Simulation summary

DFT (r2SCAN) run on ordered Ba0.5Sr0.5Te (P4/mmm, #123) finished: average high-frequency dielectric constant = 5.325, isotropically averaged refractive index n(λ → ∞) = 2.308, n_e − n_o = -0.001
B3LYP run on NaLa2InTe4 (P2/m) finished: volume per atom = 38.7 A^3/atom
DFT-PBEsol run on GaB2NAs2 (P3m1) (remark: without LO-TO splitting) finished: maximum zone-center phonon frequency (no LO-TO splitting) = 908 cm-1
hybrid DFT (HSE06) run on SnCu4SiS6 (Cm, #8) finished: computed smallest direct gap = 1.547 eV [expt.: Cu2Sn0.5Si0.5S3 (alloy, Cc): band gap 1.4 eV]
vdW-DF-cx run on PbInIr2 (P4/mmm, #123) (remark: without LO-TO splitting) finished: maximum zone-center phonon frequency (no LO-TO splitting) = 186 cm-1
DFT (r2SCAN) run on Sc2Ag3 (I4/mmm) (remark: without LO-TO splitting) finished: maximum zone-center phonon frequency (no LO-TO splitting) = 223 cm-1
SCAN+rVV10 run on Ga4SiO4 (I-4, #82) finished: formation enthalpy = -1.34 eV/atom
DFT (r2SCAN) run on Sc3GeSe2 (Immm), +3% uniaxial strain along [100], other dimensions held (remark: without LO-TO splitting) finished: maximum zone-center phonon frequency (no LO-TO splitting) = 249 cm-1